Calculated properties

Q: What does PBE give for Sc2Cu [I4/mmm]?
A: The volume is 20.1 Å³/atom.

Task: estimate the HSE06 result for Na2LiSe3 [P1].
Answer: volume 24.5 Å³/atom

Q: What does r2SCAN+rVV10 give for TiVF6 [R-3]?
A: The volume is 12.7 Å³/atom.

Q: What does r2SCAN+rVV10 give for Cs2GeI4Cl2 [I4/mmm]?
A: The volume is 38.0 Å³/atom.

Q: What does r2SCAN+rVV10 give for TmAgTe2 [P-421m]?
A: The volume is 28.4 Å³/atom.

Task: estimate the r2SCAN result for CsIr2BiSb [I4mm].
Answer: volume 28.7 Å³/atom

Task: estimate the r2SCAN+rVV10 result for LiLaCu2O5 [P-1].
Answer: volume 12.7 Å³/atom

Q: What does r2SCAN give for VCoP2 [P-3m1] (no spin)?
A: The volume is 12.6 Å³/atom.

Task: estimate the r2SCAN result for YUSe5 [P42mc].
Answer: volume 23.0 Å³/atom

Q: What does PBE give for V2WO6 [P42/mnm]?
A: The volume is 10.6 Å³/atom.
In experiments on it, the volume is 10.54 Å³/atom (diffraction).

Task: estimate the HSE06 result for MgMoO4 [Amm2].
Answer: volume 27.6 Å³/atom
Experimentally, MgMoO4 (C2/m) has a volume of 13.23 Å³/atom (293 K, diffraction).

Q: What does r2SCAN give for CaAu4Zn2 [I4/mmm]?
A: The volume is 18.2 Å³/atom.